In experiments on Mg2TiO4 (Fd-3m), the density is 3.52 g/cm³ (single crystal, synthetic octahedral crystals, specific gravity). DFT (r2SCAN) gives Mg2TiO4 [P-3m1] a density of 3.363 g/cm³, a mean distance to the nearest neighbour of 1.886 Å, a lattice constant a of 6.000 Å, a lattice constant c of 5.083 Å and a mean distance from the Ti site to its 4 nearest neighbours of 1.823 Å.
DFT-PBEsol predicts that B2 IrAl [Pm-3m, cubic] ((110) plane strained biaxially by +1.5%) (remark: doubtful) has a mean Fermi velocity of 3.457 10⁵ m/s.
DFT-PBEsol predicts that Rb2NaRhF6 [Fm-3m, cubic] has a Poisson's ratio (Hill average) of 0.270, a longitudinal speed of sound in a polycrystal of 4.195 km/s, a transverse speed of sound in a polycrystal of 2.353 km/s and an elastic Debye temperature of 315.0 K.
HISS gives Sr4GeTeI2 [P2/m, monoclinic] (-3% uniaxial strain parallel to [100]) a calculated smallest direct gap of 0.812 eV, an energy relative to the unstrained cell of 4.407 meV/atom and a uniaxial stress, positive in tension of -1.200 GPa.
MACE-MPA-0 (machine-learned potential) predicts that GeSnSSe [Cm, monoclinic] has a lowest optical phonon at the zone centre (negative if imaginary) of 51.55 cm⁻¹.
rVV10 predicts that Hf3S3Se2Te [P3m1, trigonal] has a density of states within about 0.2 eV of the Fermi level of 0.213 states/eV per atom, a shear modulus (Hill average) of 22.45 GPa, a Young's modulus (Hill average) of 55.71 GPa, an elastic constant C11 of 111.6 GPa, an elastic constant C12 of 22.92 GPa and an elastic constant C13 of 11.85 GPa.
DFT (r2SCAN) gives Mg3Au2Ag [P4/mmm] (on the lattice of Mg3Ir2Ag) a resistivity times mean free path, ρλ (along c) of 10.54 10⁻¹⁶ Ω m².
In the lab, TiO2 (I41/amd) shows a thermal conductivity of 13.9 W/(m K) (film, 345 nm, in the basal plane, 295 K, beam-offset time-domain thermoreflectance) and a thermal conductivity of 4.3 W/(m K) (film, 345 nm, along c, 295 K, time-domain thermoreflectance). In the lab, TiO2 (anatase, I41/amd) shows a thermal conductivity of 5.7 W/(m K) (300 nm polycrystalline sputtered film, through-thickness, electrical conductivity below 3 S/m, pulsed light heating thermoreflectance). PET-OMAD-S (machine-learned potential) gives anatase TiO2 [I41/amd] (+1.6% uniaxial strain along [001]) a lowest optical phonon at the zone centre (negative if imaginary) of 131.5 cm⁻¹, a mean lattice thermal conductivity at 300 K of 8.723 W/(m K), a lattice thermal conductivity across the c axis at 300 K of 10.43 W/(m K), a lattice thermal conductivity along the c axis at 300 K of 5.307 W/(m K) and a mean lattice thermal conductivity at 300 K with a single isotope of each element of 8.747 W/(m K).